Computed values

## ScGaAl (space group Pnma)
PET-MAD-S 1.6 (machine-learned potential) results
G_H: 53.43 GPa
isotropic Young's modulus in the Voigt–Reuss–Hill (VRH) scheme: 131.8 GPa
VRH Poisson's ratio: 0.234
polycrystalline longitudinal sound velocity: 5.923 km/s
transverse acoustic velocity v_T in polycrystalline form: 3.491 km/s
Θ_D (elastic): 440.4 K

## La4P3F (space group Cmmm), O at the P position (OP) (site 1 of 2), sublattice concentration 1/12
r2SCAN results
lattice parameter a: 8.412 Å
b-axis length: 11.64 Å
c lattice constant: 4.177 Å
average bond length at the dopant site (6 nearest neighbors): 2.711 Å
relative change in volume per atom: -1.040 %

## ilmenite-type NiTiO3, Pb at the Ni position (PbNi), sublattice concentration 1/8
r2SCAN+rVV10 results
remark: not the ground state; doubtful: it includes the strain energy of another functional's geometry
substitution energy E_sub: 1.71 eV

## Rb2TcCl2I4(110) (space group C2/m), film thickness 12.2 Å
r2SCAN+SOC results
work function φ: 5.37 eV

## La2GaAl2Ge(11-20) (space group P-6m2), film thickness 4.3 Å
PBEsol results
density of states N(E) averaged over approximately E_F ± 0.2 eV: 1.010 states/eV per atom

## Hf2N2Se(11-20) (space group P63/mmc), film thickness 3.6 Å
r2SCAN results
computed direct gap E_g,dir: 1.508 eV

## BaPd2SnSb (space group P4/nmm), (100) surface, 9.3 Å film
MS-PBEl results
remark: doubtful: it includes the strain energy of another functional's geometry
specific surface energy: 0.73 J/m^2

## ThSb (space group Pm-3m), (110) surface, 8.1 Å film
HSE06 results
density of states N(E) averaged over approximately E_F ± 0.2 eV: 0.667 states/eV per atom

## Sc3Ir2Cu(110) (space group P4/mmm), film thickness 4.4 Å
HSE03+SOC results
computed bandgap energy: 0.00 eV

## Fr2RbGaF6 (space group Fm-3m), Al at the Ga position (AlGa), sublattice concentration 1/4
HSE06 results
substitution energy E_sub: -3.56 eV

## hexagonal delafossite ScCuO2, vanadium at the Cu position, 25% V-doped
revTPSS results
remark: doubtful: the moment doesn't fit the electron count, so bands are partly filled on this k-mesh
computed E_gap (HOMO-LUMO): 0.000 eV

## K2CdGeSe4 (space group I-42m)
PBEsol+D3(BJ) results
m_e*: 0.48 m₀

## vacancy-ordered double perovskite Cs2SnBr6(111), film thickness 12.5 Å
r2SCAN+D3(BJ) results
electron affinity (EA): 4.52 eV

## U2Ir2Ga (space group P4/mbm)
PBEsol results
net magnetization: 0.13 Bohr magnetons per atom

## K2CuCoH6, slab cut parallel to the (11-20) plane, slab thickness of about 11 Å, indexed in the ordered cell, H atoms nearest the surface replaced with Br
r2SCAN results
electron affinity (EA): 4.97 eV

## Mn2FeCo (space group Pmm2), Re at the Mn position (ReMn) (next to 2 Co, 4 Fe and 6 Mn), sublattice concentration 1/16
HISS results
density of states N(E) averaged over approximately E_F ± 0.4 eV: 0.583 states/eV per atom

## LaRhSi (space group P213), Ga at the Si position (GaSi), sublattice concentration 1/8
r2SCAN+SOC results
density of states N(E) averaged over approximately E_F ± 0.4 eV: 0.494 states/eV per atom

## ZrNbO4 (space group C2/m)
r2SCAN results
computed direct gap E_g,dir: 0.532 eV

## MnCo3Ni4Al8 (space group I4/mmm)
rVV10 results
bulk modulus K: 166 GPa

## L12 TaCo3 (space group Pm-3m), As at the Ta position (AsTa), sublattice concentration 1/8
MACE-MPA-0 (machine-learned potential) results
substitution energy E_sub: 1.42 eV

## Cs5HF4 (space group I4/m), (110) surface, 6.7 Å film
optPBE-vdW results
remark: doubtful: it includes the strain energy of another functional's geometry
specific surface energy: 0.32 J/m^2

## Cs2GeF2Br2Cl2 (space group Fmmm)
PET-MAD-S 1.6 (machine-learned potential) results
average volume per atom: 30.0 Å^3/atom

## Pd4As(001) (space group P-421c), film thickness 8.5 Å
r2SCAN results
work function φ: 4.65 eV

## CuGaSiSe4 (space group I-4), neutral interstitial Li atom (Li_{i}), cell size N_atoms = 35
GAM results
computed largest gap near E_F: 1.240 eV
computed E_gap (HOMO-LUMO): 0.000 eV

## NiBi4(100) (space group P4/nbm), film thickness 9.7 Å
v2-sregTM results
work function φ: 3.72 eV

## FePt3Ni8 (space group P2/m), neutral Fe-on-Pt antisite (next to 2 Fe and 10 Ni), 24-atom cell, from the pure elements
AM05 results
remark: doubtful: it includes the strain energy of another functional's geometry
energy of formation: 0.49 eV

## TiTaMoRh(110) (space group F-43m), film thickness 8.8 Å
PBEsol results
computed bandgap energy: 0.00 eV

## AgZnVO4(100) (space group I-4), film thickness 12.6 Å
mBEEF results
VBM depth below vacuum: 7.31 eV

## Na3Ca2BiO6 (space group Fddd)
r2SCAN results
lattice parameter a: 6.698 Å
b-axis length: 9.605 Å
c lattice constant: 19.97 Å
measured: a = 6.704, b = 9.625, c = 19.947 Å (294 K, diffraction, on the paper's own axes)

## FePt2Ni6(001) (space group C2/m), film thickness 21.6 Å
AM05 results
density of states N(E) averaged over approximately E_F ± 0.2 eV: 1.273 states/eV per atom
spin polarisation in the vicinity of the Fermi level: -60.01 %
largest atomic spin magnetic moment: 2.895 Bohr magnetons

## ZrTi2Pt3Si3 (space group P3m1)
HSE12s results
computed direct gap E_g,dir: 2.096 eV

## TiNb5Ge3 (space group R3)
MS1 results
average volume per atom: 17.9 Å^3/atom